## Co2CuSn2 in Pmma
DFT (PBEsol) results
bulk modulus B: 152 GPa

## ScTi2Fe3 in P4/mmm, V substituting for Ti, 1 in 8
DFT (r2SCAN) results
N(E) within ~0.4 eV of EF: 0.511 states/eV per atom

## Ti4WIn3 in P4/mmm, neutral W-on-Ti antisite (12-fold site), 32-atom cell, from the pure elements
PET-OMat-S (machine-learned potential) results
E_f: 2.00 eV

## Bi3C2Sc6 in I4/mmm, (101) face, slab thickness = 4.3 Å
DFT (r2SCAN) results
N(E) within ~0.2 eV of EF: 0.873 states/eV per atom

## As3BiLa4O4Ti2Zn2 in Fmm2
DFT (PBEsol) results
cell volume per atom: 19.4 Å3/atom

## Bi2Sr3 in P-3m1, (11-20) face, slab thickness = 5.6 Å
r²SCAN+SOC results
VBM depth below vacuum: 3.14 eV

## Hf3NZr6 in Cmc21, (010) face, slab thickness = 8.4 Å
hybrid DFT (HSE06) results
calculated energy gap: 0.00 eV

## RuZn4 in I4/m
DFT (PBEsol) results
N(E) within ~0.4 eV of EF: 0.382 states/eV per atom

## hexagonal Sb2Te in P-3m1, Sn substituting for Sb (site 1 of 3), 1 in 24
HSE06+D3(BJ) results
N(E) within ~0.4 eV of EF: 0.133 states/eV per atom

## TiRhP in P31m, As substituting for P (next to 6 Rh and 3 Ti), 1 in 9
OFR2 results
N(E) within ~0.4 eV of EF: 0.641 states/eV per atom

## TaRhCu4 in F-43m, neutral Rh vacancy, 24-atom cell
DFT (r2SCAN) results
N(E) within ~0.4 eV of EF: 0.450 states/eV per atom

## Pt8Ru in I4/mmm, (110) face, slab thickness = 17.6 Å
vdW-DF-cx results
N(E) within ~0.2 eV of EF: 1.827 states/eV per atom

## GeSn2Te4 in P-1, Al_Sn, site fraction 1/10
HSE03 results
N(E) within ~0.4 eV of EF: 0.323 states/eV per atom

## BaOSb2Sr3 in I4mm
hybrid DFT (HSE06) results
bulk modulus B: 39 GPa

## NbTe4 in P4/mcc
DFT (PBEsol) results
cell volume per atom: 28.3 Å3/atom
experiment: volume 27.67 Å³/atom (diffraction)

## AlY2Zn in P4/mmm, (110) face, slab thickness = 7.5 Å
N12 results
N(E) within ~0.2 eV of EF: 0.837 states/eV per atom

## FeMnSi in P3m1, neutral Si_Mn (14-fold site), 36 atoms per supercell, pure elements as reference
DFT (r2SCAN) results
remark: not the ground state; doubtful
E_f: -0.11 eV

## Cl6CsLiTe in P312, (11-20) face, slab thickness = 9.9 Å
HSE03 results
calculated energy gap: 2.26 eV

## Br2CsTl in R-3m, neutral V_Cs, 28 atoms per supercell, pure elements as reference
hybrid DFT (HSE06) results
remark: doubtful: it includes the strain energy of another functional's geometry
E_f: 4.61 eV

## YPdBC, (100) film, about 9 Å thick (on the ordered crystal's own axes), with Cu for the outermost Pd
DFT (PBEsol) results
average nearest-neighbour interatomic distance: 1.858 angstrom
vertical distance between the top and bottom atoms: 7.280 angstrom
nearest-neighbour separation between a substitutional atom and the host film: 2.131 angstrom

## FeLa2LiO6 in R-3, Cr_Fe, site fraction 1/4
DFT (r2SCAN) results
remark: not the ground state
a: 5.457 angstrom
c lattice constant: 13.10 angstrom
mean distance between the dopant and its 6 nearest neighbours: 1.855 angstrom
relative change in mean atomic volume: 0.400 %

## Al6Cu5Rh in Cmmm, (010) face, slab thickness = 12.6 Å
PET-OMat-S (machine-learned potential) results
surface energy σ: 1.00 J/m²

## Ba3Nb2S7 in I4/mmm, Sb_Nb, site fraction 1/4
DFT (r2SCAN) results
N(E) within ~0.4 eV of EF: 0.310 states/eV per atom

## Cu10Sn3 in P63/m, Ag substituting for Cu (site 2 of 4), 1 in 20
r²SCAN+rVV10 results
N(E) within ~0.4 eV of EF: 0.212 states/eV per atom

## CuLa4Mg in P4/mmm
DFT (PBEsol) results
N(E) within ~0.2 eV of EF: 1.303 states/eV per atom

## Mn3Rb2Se4 in Ibam, neutral Mn_i, 36 atoms per supercell, pure elements as reference
DFT (PBEsol) results
remark: not the ground state
E_f: 1.02 eV

## AsGa7Sb6 in Imm2, neutral Sb_Ga (site 2 of 4), 28 atoms per supercell, pure elements as reference
PET-OMAD-S (machine-learned potential) results
E_f: 1.44 eV

## CrO6OsTl in P312, (11-20) face, slab thickness = 5.1 Å
DFT (PBEsol) results
calculated energy gap: 1.09 eV

## IrAl3 in P42/mnm, (100) surface, 13.1 Å film
r²SCAN+D3(BJ) results
N(E) within ~0.2 eV of EF: 0.302 states/eV per atom

## Ga5N2P3 in Cm
HSEsol results
calculated ε(lowest unoccupied) − ε(highest occupied): 0.138 eV

## Al2Cu3Ti in P63/mmc
DFT (r2SCAN) results
heat of formation: -0.28 eV/atom

## W2Co3Ni3 in R32, (10-10) surface, 3.9 Å film
WC results
N(E) within ~0.2 eV of EF: 1.325 states/eV per atom
spin polarization P close to the Fermi level: -35.44 %
maximum local spin moment: 1.463 μ_B